[PBEsol] BaIn2Cl6 (R-3): energy of formation = -1.54 eV/atom
[vdW-DF3-opt2] ScTeI (Pmmn): energy of formation = -1.25 eV/atom
[HSE06] YCF2 (R-3m): computed band gap = 5.48 eV
[HSE06] TaFeAs (F-43m): computed band gap = 1.69 eV
[r2SCAN+rVV10] CsBa2SnS4Cl (P21/c): lowest optical vibration at Γ = 38 cm⁻¹, highest vibration at Γ, with the longitudinal shift = 392 cm⁻¹
[r2SCAN+D4] bismuth(III) chloride (BiCl3) (Pnnm): net moment = 0.00 μB/atom
[r2SCAN+rVV10] BeP2O6 (I-42m): energy of formation = -2.51 eV/atom
[r2SCAN+rVV10] AgSnSb3Te3 (R3m): mean absorption of a small sphere in water from 700 to 1350 nm = 1.6 μm² per μm³, mean absorption of a small sphere in water from 400 to 700 nm = 5.8 μm² per μm³
[r2SCAN+rVV10] Rb3Ag3Sn14Sb6 (Pm-3): volume = 34.3 Å³/atom
[r2SCAN, averaged at 300 K] BiRhTe (P2_13): mean hole mass = 0.29 mₑ
[HSE06] lithium nickel dioxide (LiNiO2) (P2_1/c): energy of formation = -1.49 eV/atom; vs experiment: LiNiO2 (R-3m): formation enthalpy = -593.2 kJ/mol (powder, 298 K, high-temperature oxide melt drop solution calorimetry)
[r²SCAN] Cs2Te4O9 (R3m): density = 4.98 g/cm³, energy above competing phases = 146 meV/atom, cohesive energy = 3.58 eV/atom
[r²SCAN] La4O4Se3 (Amm2): volume = 21.2 Å³/atom; vs experiment: volume = 21.02 Å³/atom (298 K, diffraction)
[phonons alone in r2SCAN, at 300 K] Os2HfAl (Fm-3m): mean free path of electrons at 300 K in r2SCAN = 5.2 nm
[r²SCAN] NaCuIn2O4 (P-3m1): density = 6.07 g/cm³, energy above competing phases = 13 meV/atom, cohesive energy = 4.24 eV/atom
[r²SCAN] Pt2IrO6 (C2/m): net moment = 0.00 μB/atom
[HSE06] Tl2PdAs2Se6 (P-3): computed least direct gap = 0.74 eV
[r²SCAN] Ca3MgPd (Pm-3m): mean absorption of a small sphere in water from 700 to 1350 nm = 3.6 μm² per μm³, mean absorption of a small sphere in water from 400 to 700 nm = 66.9 μm² per μm³
[Boltzmann equation in PET-MAD (on a structure that the potential relaxed and DFT didn't)] Bi2PtSe2S3 (P-3m1), temperature: 300: mean lattice thermal conductivity at 300 K by the Boltzmann equation in a learned potential = 8.70 W/(m K), lattice thermal conductivity in its best direction at 300 K by the Boltzmann equation in a learned potential = 12.70 W/(m K), lattice thermal conductivity in its worst direction at 300 K by the Boltzmann equation in a learned potential = 0.80 W/(m K), ratio of the best direction's lattice thermal conductivity to the worst's at 300 K by the Boltzmann equation in a learned potential = 15.60, mean lattice thermal conductivity with one isotope of each element at 300 K by the Boltzmann equation in a learned potential = 8.90 W/(m K), mean width of the phonons, as a share of their frequency, at 300 K by the Boltzmann equation in a learned potential = 2.4 %
[r²SCAN] CsLuSn2O6 (Cmcm) (remark: without LO-TO splitting): top optical phonon = 554 cm-1
[PBEsol] ZnGa2ZrN4 (R3m): density = 6.23 g/cm³
[r²SCAN] TiCrH4 (P4/mmm): largest atomic moment = 2.48 μB, magnetisation = 0.74 T, size of the spin polarisation at Fermi level = 4 %, lead of parallel spins over the best other order = 48 meV per magnetic atom
[r2SCAN+rVV10] K2AlF5 (P4/mmm): net moment = 0.00 μB/atom
[r2SCAN+rVV10] Li2CuAlAs2 (Ibam): static permittivity = 22.7
[r2SCAN+rVV10] Li2AlTeI3 (Cm) (remark: without LO-TO splitting): top optical phonon = 372 cm-1
[r²SCAN] LiMg2Au (Fm-3m): ratio of the second-greatest to the greatest of the three principal plasma energies = 1
[r²SCAN] CaPrNi2O6 (R32) (remark: 4f moments left out): net moment = 0.10 μB/atom
[PBEsol] Pd2CuZn (Fm-3m): resistivity at 300 K of a square wire 8 nm wide = 30.7 μΩ cm
[r2SCAN+rVV10] KGe2SiP3 (Pmc2_1): static permittivity = 8.9
[r2SCAN, of the electrons alone, at long wavelengths] NaAlSeS (Ima2): birefringence = 0.160, refractive index = 2.162
[r2SCAN+rVV10] silver aluminum ditelluride (AgAlTe2) (P-4m2): energy of formation = -0.37 eV/atom
[PBEsol] Rb2TlSn3F9 (P31m): energy of formation = -2.26 eV/atom